1. orthorhombic WMoSe₄ (space group Pmmn): PET-OMAD-S+D3(BJ) (machine-learned potential) (remark: without LO-TO splitting) highest-frequency Γ mode without LO–TO splitting 348 cm^-1
2. sulvanite-type Cu3TaS4 (space group P-43m), on the lattice of Cu3TaSe4: DFT (PBEsol) (remark: without LO-TO splitting) highest-frequency Γ mode without LO–TO splitting 417 cm^-1 [observed: Cu3TaS4 (P-43m): highest zone-centre phonon 413 cm⁻¹ (nanostructure, Raman)]
3. hexagonal ZrC (space group P6₃mc): PET-OMat-S (machine-learned potential) (remark: without LO-TO splitting) highest-frequency Γ mode without LO–TO splitting 541 cm^-1
4. B2 RuAl: revTPSS (remark: without LO-TO splitting) highest-frequency Γ mode without LO–TO splitting 327 cm^-1
5. monoclinic AuAgTe₄ (space group P2/c), +0.75% uniaxial strain along [010]: PET-OMAD-S+D3(BJ) (machine-learned potential) (remark: doubtful: it relaxed to a cell whose proportions differ from the given one's by over 8%; without LO-TO splitting) highest-frequency Γ mode without LO–TO splitting 152 cm^-1 [observed: unstrained AuAgTe4 (P2/c): highest zone-centre phonon 158 cm⁻¹ (300 K, polarized Raman)]
6. orthorhombic Ge₂BiTaO₆ (space group Amm2): MACE-MPA-0 (machine-learned potential) (remark: without LO-TO splitting) highest-frequency Γ mode without LO–TO splitting 755 cm^-1
7. luzonite-type In₃GaAs₄ (space group P4̄3m): DFT (LDA) (remark: doubtful; without LO-TO splitting) highest-frequency Γ mode without LO–TO splitting 230 cm^-1
8. trigonal Fe₂CoNi (space group P3m1): EAM (force field) (remark: without LO-TO splitting) highest-frequency Γ mode without LO–TO splitting 291 cm^-1